Simulation summary

InGaSc2N4 [P3m1, no. 156], P3m1 order with 10% unlike pairs | DFT-HSE06 | theoretical band gap: 2.38 eV
CaB6 [Pm-3m], on the lattice of LaB6 | DFT-r2SCAN (remark: doubtful: differences from other cells or methods may come from unequal k-meshes, smearings or other settings; without LO-TO splitting) | highest zone-center phonon: 1253 cm⁻¹; vs measured: unstrained CaB6 (Pm-3m): highest zone-centre phonon = 1291 cm⁻¹ (13 K, Raman scattering)
GeSi3 [P-4m2, no. 115] | PET-OMat-S (machine-learned potential) | bulk modulus: 80 GPa
wurtzite germanium carbide | GW (G0W0 from PBEsol) | theoretical smallest direct gap: 3.943 eV
Ti2S3Se, freestanding sheet | DFT-HSE06 | electron affinity: 5.48 eV
c-boron nitride | DFT-PBEsol | mean electronic relative permittivity: 4.565 | long-wavelength refractive index (mean over directions): 2.137 | birefringence (extraordinary less ordinary index): 0.000; vs measured: electronic permittivity = 4.46, refractive index = 2.117 (zincblende, nominally at 540-590 nm); BN (hexagonal layered (hBN), P63/mmc): size of the birefringence = 0.9 (single crystal, at 250 nm, optically negative, imaging spectroscopic ellipsometry)
LuScO3 [Pnma] | SevenNet-0 (machine-learned potential) | volume: 12.1 Å³ per atom
zinc-blende cadmium(II) sulfide [F-43m, no. 216] | DFT-r2SCAN | theoretical smallest direct gap: 1.560 eV; vs measured: band gap = 2.42 eV (sphalerite, 298 K)
Sc3In2GaN6 [C2/m, no. 12] | PET-OMAD-S (machine-learned potential) | shear modulus (Hill average): 120.7 GPa | Young's modulus (Hill average): 299.4 GPa
V2Mo2O11 [R-3m] | PBE+D3(BJ) | lattice constant a: 5.429 Å | lattice constant c: 24.84 Å | density: 3.691 g/cm³ | mean distance to the nearest neighbour: 1.774 Å | shortest distance from V to its first shell of neighbours: 1.805 Å | longest distance from V to its first shell of neighbours: 1.928 Å
CdZnAl4O8 [F-43m] | MACE-MPA-0+D3(BJ) (machine-learned potential) | volume: 10.1 Å³ per atom
epsilon-TiH2 [I4/mmm], -0.8% biaxial strain in the (001) plane | DFT (LDA) | theoretical band gap: 0.00 eV; vs measured: unstrained TiH2 (phase not stated): band gap = 0 eV (a metal, no gap)